Computed values

Compound  Space group  System  Method  Remark  Result  experiment
Sr3CoN3  P6_3/m  -  HSE06  -  electronic permittivity 6.52; refractive index 2.55; birefringence 0.595; reflectance below the gap 0.191; electronic polarisability 20.5 Å³ per formula unit  -
HfZr2Pd4As4  Pm  conduction electrons  r2SCAN + SOC  The undoped crystal's own electrons and holes change the coefficient by 10 μV/K or more up to 10²¹ per cm³ at 300 K, up to 10²¹ at 600 K and up to 10²¹ at 900 K, and the second set's often at heavier doping and lower temperature too. Those values, of which some even have their sign reversed, hang on the overlap, and on giving electrons and holes the same relaxation time. r2SCAN can close a real gap. HSE06 gives these bands no gap  Seebeck coefficient at 600 K (doping 1e+18 per cm³) 2 μV/K; Seebeck coefficient at 600 K (doping 1e+19 per cm³) 1 μV/K; Seebeck coefficient at 600 K (doping 1e+20 per cm³) -5 μV/K; Seebeck coefficient at 600 K (doping 1e+21 per cm³) -33 μV/K  -
Mg2HgTe3  Cc  -  r2SCAN  -  powder d 42.3 pm/V; largest d with pump and harmonic polarised alike 65.3 pm/V; Miller ratio 0.242 pm/V  -
CsCoF3  C2/m  -  r2SCAN+U  -  rms displacement at 298 K (F, a) 0.119 Å; rms displacement at 298 K (F, b) 0.120 Å; rms displacement at 298 K (F, c) 0.120 Å  -
CaPbMnCl6  P-31c  temp. 300 K  r2SCAN+U+rVV10  -  frequency below which heat is carried (50%) 27 cm-1; frequency below which heat is carried (90%) 137 cm-1  -
K2PdSe2  Immm  -  HSE06 + SOC  -  undoped Seebeck coefficient (900 K) -249 μV/K  -
Mn5SnO12  C2/m  temp. 600 K  r2SCAN+U+rVV10  -  median speed (heat carriers along the best direction) 4.2 km/s; median lifetime (heat carriers along the best direction) 3.5 ps  -
BaNiAtO6  C2  temp. 300 K  r2SCAN+U  -  lattice thermal conductivity within one 100 nm grain (a) 3.8 W/(m K); lattice thermal conductivity within one 100 nm grain (b) 3.3 W/(m K); lattice thermal conductivity within one 100 nm grain (c) 2.2 W/(m K)  -
quadruple perovskite YMn3Al4O12  -  -  r2SCAN+U  -  mean on site force constant (Y) 167 N/m; mean on site force constant (Mn) 327 N/m; mean on site force constant (Al) 321 N/m; mean on site force constant (O) 257 N/m  -
Mg2Cd2Te3Se  C2  -  r2SCAN  -  refractive indices for light polarised (at θ = 42° from z and φ = 180° from x) 2.417; refractive indices for light polarised (along b) 2.418; refractive indices for light polarised (at θ = 48° from z and φ = 0° from x) 2.421  -
TbS2  P2_1/c  temp. 300 K  r2SCAN  -  lattice thermal conductivity 2.9 W/(m K); isotopically pure lattice thermal conductivity 2.9 W/(m K); lattice thermal conductivity in 100 nm grains 2.1 W/(m K); lattice thermal diffusivity 1.5 mm²/s; isochoric heat capacity 1.87 MJ/(m³ K); heat capacity weighted anharmonic linewidth percent of frequency 1.9  -
Na2S4O6·2H2O  C2  -  r2SCAN  signs depend on the cell's orientation  Pockels coefficient (r22) -0.27 pm/V; Pockels coefficient (r52) -0.04 pm/V  -
YBiCu2O2S2  P4mm  -  r2SCAN  without LO-TO splitting  highest zone-center phonon 499 cm⁻¹  -
Y2Cu2Te  P-6m2  -  PBEsol + SOC  -  root mean square Fermi speed 0.37 ×10⁶ m/s; coupling weighted logarithmic mean phonon energy 11 meV; coupling weighted root mean square phonon energy 14 meV; lambda times mean square phonon energy 74 meV²; phonon energy below which half of lambda lies 12 meV; highest phonon energy 32 meV  -
AgCuZnSiTe4  I-4  electrons  HSE06 + SOC  -  Seebeck coefficient at 300 K (doping 1e+18 per cm³) -378 μV/K; Seebeck coefficient at 300 K (doping 1e+19 per cm³) -196 μV/K; Seebeck coefficient at 300 K (doping 1e+20 per cm³) -66 μV/K; Seebeck coefficient at 300 K (doping 1e+21 per cm³) -26 μV/K  -
CdSeO3  Pnma  at 600 K  r2SCAN  -  frequency below which heat is carried in 100 nm grains (50%) 64 cm-1; frequency below which heat is carried in 100 nm grains (90%) 186 cm-1  -
Eu(OH)Br  C2/m  -  r2SCAN  -  mean on site force constant (Eu) 107 N/m; mean on site force constant (O) 342 N/m; mean on site force constant (H) 277 N/m; mean on site force constant (Br) 41 N/m  -
CsPSeS2  Immm  -  r2SCAN+rVV10  -  highest phonon frequency 676 cm-1; highest longitudinal phonon frequency at gamma 676 cm-1; mean phonon frequency 204 cm-1; Debye temperature of the mean phonon frequency 392 K; widest phonon gap 100 cm-1; zero point energy 38.0 meV/atom  -
orthorhombic KSCN  -  conduction electrons  r2SCAN + SOC  -  highest power factor over relaxation time (300 K) 13 ×10¹⁰ W/(m K² s); highest power factor over relaxation time (600 K) 32 ×10¹⁰ W/(m K² s); highest power factor over relaxation time (900 K) 43 ×10¹⁰ W/(m K² s)  -
Cu2MgSiSe2S2  C2  temp. 300 K  r2SCAN  -  lattice thermal conductivity (a) 4.5 W/(m K); lattice thermal conductivity (b) 4.5 W/(m K); lattice thermal conductivity (c) 4.8 W/(m K)  -
V7S8  P-1  -  r2SCAN  -  mean phonon frequency 244 cm-1; Debye temperature of the mean phonon frequency 469 K; widest phonon gap 0 cm-1; zero point energy 45.5 meV/atom; isochoric specific heat at 298 K 0.539 J/(g K)  -
Nb4CoP  P4/mcc  -  r2SCAN  -  plasma energy (a) 2.3 eV; plasma energy (c) 2.5 eV  -
TiTaO4  Cmmm  -  PBEsol+U  -  static dielectric constant 66  -
BaCu2SnS4  P3_121  -  r2SCAN  -  strongest Raman line 319 cm-1; strongest Raman line percent of area 56; strongest Raman line efficiency 35000 ×10⁻⁹ per cm per sr; total Raman efficiency 63000 ×10⁻⁹ per cm per sr; mean electronic permittivity 7.85  BaCu2SnS4 (trigonal P31): electronic permittivity = 4.8 (film, spectroscopic ellipsometry)